{"compound": "AgSb", "space_group": "Cmcm", "method": "r²SCAN", "volume [Å³ per atom]": 22.7}
{"compound": "Ga2GeSe5", "space_group": "Cmcm", "method": "r²SCAN", "volume [Å³ per atom]": 27.8}
{"compound": "thortveitite-type indium pyrosilicate", "system": "at 3 gigapascals", "method": "vdW-DF-cx", "volume [Å³ per atom]": 12.0, "measured": "In2Si2O7 (C2/m) at ambient pressure: volume = 11.89 Å³/atom (300 K, diffraction)"}
{"compound": "LaAu4Sn3 intermetallic", "space_group": "P4/mmm", "method": "HSE", "volume [Å³ per atom]": 23.8}
{"compound": "IrCu intermetallic", "space_group": "I41/amd", "method": "r²SCAN", "volume [Å³ per atom]": 13.0}
{"compound": "MnPt2Co3 intermetallic", "space_group": "C2/m", "system": "+1.5% strain applied along the [010] axis", "method": "r²SCAN", "remark": "doubtful", "volume [Å³ per atom]": 13.3}
{"compound": "Fe5PdNi6", "space_group": "Cmmm", "method": "MACE-MPA-0 (machine-learned potential)", "volume [Å³ per atom]": 11.8}
{"compound": "Mo3Sn2S3Se7", "space_group": "P3m1", "method": "rev-vdW-DF2", "volume [Å³ per atom]": 21.7}